First-principles data

SrLaCuS3 in Pnma, #62 | HSE06 hybrid DFT | computed band gap: 2.39 eV [measured: SrLaCuS3 (alloy, Pnma): band gap = 1.86 eV (diffuse reflectance)]
TaTe2 (tantalum(IV) telluride) in C2/m, #12 | r2SCAN+D4 | shear modulus: 27 GPa | Young's modulus: 67 GPa